Calculated properties

Within r2SCAN meta-GGA, BaAlInPo4 (P422) is found to have an E_f of -0.79 eV/atom. Sc2Ir3Pb2 (R3m) (on the lattice of Sc2Ir3Sn2) was studied in r2SCAN meta-GGA, where its D(E) averaged from about 0.2 eV below to about 0.2 eV above EF equals 0.308 states/eV per atom. Sn2NiF6 (P-3) (spins alternating (10-11) planes) was studied in HSE06 hybrid DFT, where its net magnetization equals 0.00 μB per atom. Within PET-OMAD-S (machine-learned potential), Pb3CdSnTe5 (R3m) is found to have a Hill-averaged shear modulus GH of 16.73 GPa, a modulus of elasticity (Hill average) of 44.24 GPa, a second-order elastic constant C11 of 61.31 GPa, a second-order elastic constant C12 of 29.26 GPa, a second-order elastic constant C13 of 34.48 GPa and a second-order elastic constant C33 of 54.51 GPa. Within SevenNet-l3i5 (machine-learned potential), Sr6SSe3Te2 (C2/m) is found to have a Hill-averaged shear modulus GH of 18.26 GPa, a modulus of elasticity (Hill average) of 47.08 GPa, a ν_VRH of 0.289, a longitudinal acoustic velocity (polycrystalline average) of 3.734 km s⁻¹, a polycrystalline shear wave velocity of 2.035 km s⁻¹ and a Debye temperature ΘD from the average sound velocity of 210.8 K. Within DFT (PBEsol), Hf4Al3 (P6/mmm) (+3% biaxial strain in the (0001) plane) is found to have a D(E) averaged from about 0.2 eV below to about 0.2 eV above EF of 0.426 states/eV per atom, an energy difference ΔE with respect to the unstrained lattice of 27.33 meV/atom and an avg. in-plane stress (+ = tension) of 7.505 GPa. UIrGa5 (P4/mmm) was studied in DFT (PBEsol), where its lattice parameter a equals 4.287 Å, its c-axis length equals 6.644 Å, its theoretical density equals 10.59 g cm⁻³ and its average nearest-neighbor distance equals 2.642 Å. Experiment gives it a = 4.317, c = 6.745 Å (HoCoGa5 type, diffraction). B2 TiCo (Pm-3m) was studied in r2SCAN meta-GGA, where its net magnetization equals 0.43 μB per atom. Within r2SCAN+rVV10, Mo2CrRuN4 (P3m1) (P3m1 order with 9% unlike pairs) is found to have a calculated band-gap energy of 0.00 eV. Within MACE-MPA-0 (machine-learned potential), Al5Pt4Mn (P4/mmm) is found to have a Hill-averaged shear modulus GH of 60.48 GPa, a modulus of elasticity (Hill average) of 162.8 GPa, a second-order elastic constant C11 of 267.4 GPa, a second-order elastic constant C12 of 127.6 GPa, a second-order elastic constant C13 of 150.2 GPa and a second-order elastic constant C33 of 200.0 GPa. Ca4Ni4Al (C2/m) (-0.75% biaxial strain in the (010) plane) was studied in HSE06 hybrid DFT, where its volume equals 20.4 A^3/atom. Mg2TiO4 (P-3m1) (on the lattice of Mg2SiO4) was studied in DFT (PBEsol), where its calculated band-gap energy equals 4.50 eV. CeRuSbO (P4/nmm) (on the lattice of CeRuAsO) was studied in r2SCAN meta-GGA, where its net magnetization equals 0.21 μB per atom. Co3Ni2GeSi4 (Amm2) was studied in BLYP, where its calculated band-gap energy equals 0.00 eV. Within mBEEF, Bi8Te3 (R-3m) (-1% biaxial strain in the (0001) plane) is found to have an energy difference ΔE with respect to the unstrained lattice of 1.554 meV/atom and an avg. in-plane stress (+ = tension) of -0.736 GPa. La2Pd2Sn (P4/mbm) was studied in PBEsol+SOC, where its D(E) averaged from about 0.2 eV below to about 0.2 eV above EF equals 0.602 states/eV per atom. Cu2ZnCdGa2S6 (P1) (-1.2% biaxial strain in the (001) plane) was studied in HSE06 hybrid DFT, where its volume equals 19.8 A^3/atom. Within HSE06 hybrid DFT, Sn5Ge10Pb (P3m1) (remark: doubtful: it includes the strain energy of another functional's geometry) is found to have an E_f of 0.11 eV/atom. Within TASK, Mn3MoO6 (R-3) is found to have a net magnetization of 1.50 μB per atom. Within HSE06 hybrid DFT, orthorhombic Cu2CdGeS4 (+0.8% uniaxial strain along [001]) is found to have a lattice parameter a of 7.719 Å, a unit-cell parameter b of 6.565 Å, a c-axis length of 6.368 Å, a theoretical density of 4.532 g cm⁻³, an average nearest-neighbor distance of 2.292 Å and a minimum first-shell coordination distance d_min of S of 2.229 Å. In experiments on Cu2CdGeS4 (Pmn21), a = 7.692, b = 6.555, c = 6.299 Å (diffraction, on the paper's own axes). In experiments on unstrained Cu2CdGeS4 (orthorhombic, Pmn21), the density is 4.6067 g/cm³ (from X-ray cell). Within r2SCAN meta-GGA, Nb2V3Mo2 (R-3m) is found to have a volume of 15.2 A^3/atom. Within DFT (PBEsol), Pb3Hg2S3Te2 (I-4m2) is found to have a volume of 34.7 A^3/atom. Within vdW-DF2, LaNiCd (P-62m) (on the lattice of LaNiIn) is found to have a D(E) averaged from about 0.2 eV below to about 0.2 eV above EF of 0.835 states/eV per atom. Within r2SCAN meta-GGA, Cu7PtAu (Imm2) (+1.6% biaxial strain in the (100) plane) is found to have a distance from Au to its farthest first-shell neighbor of 2.712 Å and a (100) out-of-plane strain of -1.565 %.